mercuric selenide in Cmc2₁, #36 was studied in Stillinger-Weber (force field), where its bulk modulus equals 52 GPa. In experiments on HgSe (zinc blende, F-43m), the bulk modulus is 51.6 GPa (high-pressure elastic constant measurement). BaN₃Br in P2₁/m, #11 was studied in DFT (r2SCAN), where its formation energy equals -1.02 eV/atom. The neutral calcium vacancy (VCa) in CaB₁₂Sn in Fm-3m, #225 (supercell size: 56 atoms, reference: pure elements) was studied in PET-OMAD-S (machine-learned potential), where its formation energy equals 4.20 eV. Within DFT (r2SCAN), the (001) facet of TaNb₄Se₂S₂ in C2/m, #12 (thickness t = 20.8 Å) is found to have a density of states within about 0.2 eV of the Fermi level of 0.456 states/eV per atom.